Simulation summary

r2SCAN gives LaCu₉Al₂ (I4₁/amd) a reflectivity for light of wavelength 450 nm of 54 %, a reflectivity for light of wavelength 550 nm of 58 %, a reflectivity for light of wavelength 633 nm of 72 % and a reflectivity for light of wavelength 650 nm of 74 %. r2SCAN+rVV10 shifted to the HSE06 gap gives Rb₄Ac₃PuS₈ (R3̄m) a direct optical absorption onset E_onset at 1 μm⁻¹ of 3.17 eV, a calculated energy difference ΔE (absorption onset minus band gap) of 0.33 eV, a direct optical absorption onset E_onset at 10 μm⁻¹ of 4.48 eV, a direct contribution to the absorption coefficient at 589 nm of 0.00 per μm and an ideal solar cell efficiency η (thickness L = 0.5 μm, direct absorption) of 1.6 %. r2SCAN predicts that Hf3Mn2Ni (P4/mmm) has a Re εr at 633 nm wavelength of 2.4 and an ε″(633 nm) of 18. r2SCAN predicts that Sm-type Ho has a Ho 5d projected DOS at the Fermi level (states/eV per Ho atom) of 0.66. r2SCAN predicts that LiSc₂Cl₆ (R3) has an E_hull of 0.0 meV/atom, a cohesive energy (E_coh) of 4.22 eV per atom and a ρ_calc of 2.47 g cm⁻³. r2SCAN+rVV10 shifted to the HSE06 gap gives Ba₂GaTiSe₅ (Cmc2₁) a static index of refraction (electronic only) of 2.50, an ε_inf of 6.23, a real part of the complex refractive index at 589 nm of 2.72, a Δn(λ → ∞) of 0.123, a Δn(589 nm) of 0.284 and a direct optical absorption onset E_onset at 1 μm⁻¹ of 1.98 eV. HSE06 gives PbOs₂O₂Cl₆ (Immm) a largest sphere-integrated Os moment magnitude of 0.61 μ_B. r2SCAN gives Ba₅Eu (Cmmm) a Eu magnetic moment of 7.32 μ_B. r2SCAN + SOC gives C₄H₁₀O (P1) a VB spin splitting of 0.00 meV and a conduction-band spin splitting of 1 meV. r2SCAN predicts that TbMg₃ (Fm3̄m) has a plasma energy ħω_p of 4.66 eV, a root-mean-square Fermi velocity of 6.69 ×10⁵ m/s and an electrical resistivity times electron MFP of 15.3 ×10⁻¹⁶ Ω m². r2SCAN predicts that MgTi₃Ir₄ (R3̄m) has a Ti 3d projected DOS at the Fermi level (states/eV per Ti atom) of 1.01 and an Ir 5d projected DOS at the Fermi level (states/eV per Ir atom) of 0.56. r2SCAN predicts that Ba₂PrRuO₆ (Fm3̄m) has a splitting between the top valence band and the next same-spin band of 0.24 eV. r2SCAN+rVV10 predicts that Sr₆Te₅Se (C2/m) has a K0 of 38 GPa. r2SCAN+rVV10 predicts that Hg₄Te₃S (R3m) has a density of states at the Fermi level with spin-orbit coupling of 0.02 per eV per atom. r2SCAN+rVV10 gives C₁₀H₁₄N₂O₄S (P1̄) a n(C 2p) per atom summed over filled states of 2.6, a band center ε_2p − E_VBM of occupied C states of -4.86 eV, a n(H 1s) per atom summed over filled states of 0.7, a band center ε_1s − E_VBM of occupied H states of -4.87 eV, a n(O 2p) per atom summed over filled states of 4.4 and a band center ε_2p − E_VBM of occupied O states of -3.84 eV. r2SCAN shifted to the HSE06 gap gives Li₂B₂S₅ (Cmcm) a static index of refraction (electronic only) of 2.05, an ε_inf of 4.19, a real part of the complex refractive index at 589 nm of 2.13, a Δn(λ → ∞) of 0.428, a Δn(589 nm) of 0.479 and a νd of 18. r2SCAN+U gives TlCuPO₄ (C2/c) a n(Tl 6s) per atom summed over filled states of 1.8, a band center ε_6s − E_VBM of occupied Tl states of -2.50 eV, a n(Tl 6p) per atom summed over filled states of 0.6, a band center ε_6p − E_VBM of occupied Tl states of -2.89 eV, a n(Cu 3d) per atom summed over filled states of 9.2 and a band center ε_3d − E_VBM of occupied Cu states of -3.71 eV. r2SCAN gives RaBe2P2 (I4/mmm) an E_hull of 0.0 meV/atom, a cohesive energy (E_coh) of 3.95 eV per atom, a ρ_calc of 5.37 g cm⁻³ and a heat of formation with spin-orbit effects included of -0.788 eV per atom. r2SCAN+rVV10 gives rock salt RbI (Fm3̄m) a bulk/shear modulus ratio of 2.13, a longitudinal acoustic velocity of 2.38 km/s, a sound velocity vT (shear mode) of 1.28 km/s, an average sound velocity of 1.43 km/s, a Debye temperature TD of 117 K and a minimum phonon thermal conductivity of 0.21 W m-1 K-1. Experimentally, it has a longitudinal speed of sound of 2.245 km/s (298 K), a transverse speed of sound of 1.2 km/s (at 298 K) and a Debye temperature of 103 K (from elastic constants). r2SCAN predicts that Mg3NpO6 (R-3) has a conduction-band density-of-states effective mass of 15 m0, a 300 K effective density of conduction-band states NC of 1.4e+21 cm⁻³, an energy offset of the next same-spin conduction band of 0.00 eV, an energy separation to the opposite-spin conduction band minimum of 0.04 eV, an effective hole mass for density of states calculations of 30 m0 and a hole effective density of states (Nv) at 300 K of 4.2e+21 cm⁻³. r2SCAN+U shifted to the HSE06 gap predicts that CrUF₆ (C2/m) has a static index of refraction (electronic only) of 1.68, an ε_inf of 2.81, a real part of the complex refractive index at 589 nm of 2.06, a Δn(λ → ∞) of 0.489, a Δn(589 nm) of 1.292 and a direct optical absorption onset E_onset at 1 μm⁻¹ of 2.39 eV. r2SCAN+rVV10 gives P₅N₅Br₁₀ (P1̄) an energy separation ΔE to the next valence band of 0.00 eV. r2SCAN+rVV10 shifted to the HSE06 gap gives C₄H₃CuI₂N₂ (P2₁/c) a static index of refraction (electronic only) of 2.16, an ε_inf of 4.68, a real part of the complex refractive index at 589 nm of 2.82, a Δn(λ → ∞) of 0.521, a Δn(589 nm) of 1.507 and a direct optical absorption onset E_onset at 1 μm⁻¹ of 2.07 eV. r2SCAN+U+rVV10 gives In₄CrBr₇ (C2/m) a total magnetic moment per atom of 0.27 μB per atom.